α-SnO (space group P4/nmm) by PBE+D3(BJ) -> formation energy -1.34 eV/atom [measured: formation enthalpy -286 kJ/mol, or -1.48 eV/atom (tetragonal)]
Ga₄TeSe₃ (space group P3m1) by PET-OMat-S+D3(BJ) (machine-learned potential) -> formation energy -0.47 eV/atom
NaInF₄ (space group R3̄m) by LDA (remark: doubtful: it includes the strain energy of another functional's geometry) -> formation energy -2.76 eV/atom
SnMgO₂ (space group P4/nmm) by PBE -> formation energy -1.71 eV/atom
TaNbAsP (space group Pc) by optB88-vdW (remark: doubtful: it includes the strain energy of another functional's geometry) -> formation energy -0.75 eV/atom
beta-MoSi₂ by AM05 (remark: doubtful: it includes the strain energy of another functional's geometry) -> formation energy -0.63 eV/atom [measured: MoSi2 (I4/mmm): formation enthalpy -137 kJ/mol (give or take 0.016, at 298 K, by combustion calorimetry)]
Ga₂AlP₂As (space group P3m1) by PET-OMAD-S (machine-learned potential) -> formation energy -0.40 eV/atom
CdCoC₂O₆ (space group R3̄) by r2SCAN -> formation energy -1.47 eV/atom